{"formula": "Au1 Pt1 Sn8", "case": "(010)-oriented slab, slab thickness of about 12 Å, indexed in the ordered cell, Sn atoms nearest the surface replaced with Ga", "xc": "GGA-PBE", "remark": "doubtful", "density of states within about 0.2 eV of the Fermi energy [states/eV per atom]": 0.457}
{"formula": "CdSnS2", "sg": "P4/mmm", "case": "(110) surface, 11.1 Å film", "xc": "GGA-PBEsol", "average distance from each atom to its closest neighbor [Å]": 2.649, "slab thickness between the outermost nuclei [Å]": 8.597, "minimum interatomic distance [Å]": 2.601}
{"formula": "Be1 S3 Se1 Zn3", "sg": "R3m", "xc": "GGA-PBEsol", "effective mass of electrons [mₑ]": 0.18}
{"formula": "δ-GaSe", "xc": "vdW-DF2", "remark": "doubtful: it includes the strain energy of another functional's geometry", "formation enthalpy [eV per atom]": -0.54, "expt.": "GaSe (P-6m2): formation enthalpy = -159 kJ/mol (298 K)"}